Simulation summary

Crystal, Space group, Case, Functional, Cell volume per atom [A^3/atom], measured
ordered MoSe₀.₂₅Te₁.₇₅, Pm, biaxially strained by +3% in the (001) plane, rev-vdW-DF2, 26, -
TiPt2NiSi4, Pm, +2% uniaxial strain along [010], DFT-PBE, 15, -
TiMoAl4, Amm2, -1% biaxial strain in the (010) plane, PET-OMat-S (machine-learned potential), 15, -
MgAu₂C₂, P-3m1, -, revPBE, 15, -
Al₂AsN, P4/mmm, -1.5% axial strain in the [100] direction, PBE+D3(BJ), 13, -
rutile TiO₂, P4₂/mnm, biaxially strained by -1.5% in the (001) plane, SevenNet-l3i5 (machine-learned potential), 11, unstrained TiO2 (P42/mnm): volume = 10.40 Å³/atom (diffraction)
ordered Sc₀.₅Ga₀.₅N, P4/mmm, biaxially strained by -0.5% in the (100) plane, DFT-PBEsol, 10, -
ScGa₂AlO₆, R3, -0.5% axial strain in the [11-20] direction, MACE-MPA-0 (machine-learned potential), 10, -